DFT-LDA run on Ni2PdPtGe4 (space group Pm, monoclinic) finished: density of states within about 0.2 eV of the Fermi energy = 0.317 states/eV per atom
DFT (PBEsol) run on aluminum phosphide (AlP) (space group P-6m2, hexagonal) finished: average volume per atom = 16 Å3/atom
DFT (PBE) run on Al4PAs3 (space group Pmm2, orthorhombic), +2.25% biaxial strain in the (001) plane, other dimensions held finished: calculated minimum direct band gap = 1.441 eV
MACE-MPA-0 (machine-learned potential) run on rocksalt titanium monoxide finished: relative energy vs. the C2/m polymorph = 74.25 meV atom⁻¹
DFT (PBE) run on magnesium silicon nitride (MgSiN2) (space group R3m, rhombohedral), +3% biaxial strain in the (0001) plane finished: average volume per atom = 12 Å3/atom
SevenNet-l3i5 (machine-learned potential) run on TiAl2PbO6 (space group I-42m, tetragonal) finished: average volume per atom = 10 Å3/atom
DFT (PBEsol) run on rocksalt chromium nitride (space group Fm-3m, cubic) (remark: not the ground state; without LO-TO splitting) finished: highest-frequency Γ mode without LO–TO splitting = 286 1/cm [experiment: CrN (Fm-3m): highest zone-centre phonon = 403 cm⁻¹ (film, 300 K, far-infrared ellipsometry)]
HSE06 hybrid DFT run on Zn4ScNaN4 (space group P2/m, monoclinic) finished: calculated band-gap energy = 2.1 eV
DFT (PBEsol) run on Ti7HfN8 (space group P2/m, monoclinic), -1.5% biaxial strain in the (100) plane finished: average volume per atom = 9 Å3/atom
DFT (PBE) run on ReWS4 (space group P-6m2, hexagonal) finished: density of states within about 0.2 eV of the Fermi energy = 0.506 states/eV per atom, degree of spin polarisation around EF = 25.93 %, maximum site-projected spin moment = 0.484 μB
HSE06 hybrid DFT run on V3MoO8 (space group C2/m, monoclinic), -1.5% biaxial strain in the (001) plane finished: calculated band-gap energy = 0.0 eV
DFT (PBE) run on bcc Fe (space group Im-3m) finished: average volume per atom = 11 Å3/atom [experiment: volume = 11.73 Å³/atom (diffraction)]
PET-OMat-S (machine-learned potential) run on TiV2NbO8 (space group Pm) (remark: doubtful: it relaxed to a cell whose proportions differ from the given one's by over 8%) finished: average volume per atom = 18 Å3/atom
DFT (PBE) run on scandium monogermanide (ScGe) (space group Cmcm, orthorhombic), +1% biaxial strain in the (100) plane, other dimensions held finished: density of states within about 0.2 eV of the Fermi energy = 0.516 states/eV per atom, Fermi-surface average of vF = 4.336 10⁵ m/s
optB88-vdW run on MoSSe (space group P-3m1, trigonal) (remark: without LO-TO splitting) finished: highest-frequency Γ mode without LO–TO splitting = 370 1/cm [experiment: MoSSe (Janus 2H-type monolayer, P3m1): highest zone-centre phonon = 441 cm⁻¹ (monolayer, 298 K, Raman)]
DFT (PBEsol) run on GaAlN2 (space group Pmn21), -1.5% biaxial strain in the (100) plane finished: electron effective mass m* = 0.26 mₑ
SCAN run on InAgSb2 (space group P-6m2, hexagonal) (remark: doubtful) finished: density of states within about 0.2 eV of the Fermi energy = 0.485 states/eV per atom
SevenNet-l3i5 (machine-learned potential) run on ZrHf3N4 (space group Pm-3m, cubic) finished: incompressibility = 258 GPa
SevenNet-l3i5 (machine-learned potential) run on wurtzite SiGe (space group P63mc) finished: average volume per atom = 22 Å3/atom
r2SCAN meta-GGA run on fcc cobalt finished: density of states within about 0.2 eV of the Fermi energy = 0.657 states/eV per atom, Fermi-surface average of vF = 5.438 10⁵ m/s, degree of spin polarisation around EF = -60.41 %, maximum site-projected spin moment = 1.964 μB [experiment: Co (cubic close-packed (fcc), nanocrystalline, Fm-3m): ordered moment = 1.8 μB (film, 21.6 nm, for Co, 300 K, SQUID magnetometry)]
PET-OMat-S (machine-learned potential) run on Sn2ZrHfS4Se4 (space group P3m1, trigonal) (remark: doubtful: it includes the strain energy of another functional's geometry) finished: formation energy per atom = -0.9 eV per atom
PBE+D3(BJ) run on VInSe4 (space group P2/m, monoclinic), +1.5% shear strain between [001] and [010] finished: density of states within about 0.2 eV of the Fermi energy = 0.547 states/eV per atom, degree of spin polarisation around EF = 27.71 %, maximum site-projected spin moment = 0.587 μB, elastic strain energy = 0.428 meV atom⁻¹, σ_shear = 0.409 GPa
PBE+D3(BJ) run on ZnGeN2 (space group P-6m2), at 1.5 GPa finished: density of states within about 0.2 eV of the Fermi energy = 0.384 states/eV per atom
PET-OMat-S (machine-learned potential) run on Ni2IrFe (space group P-3m1, trigonal) finished: formation energy per atom = 0.0 eV per atom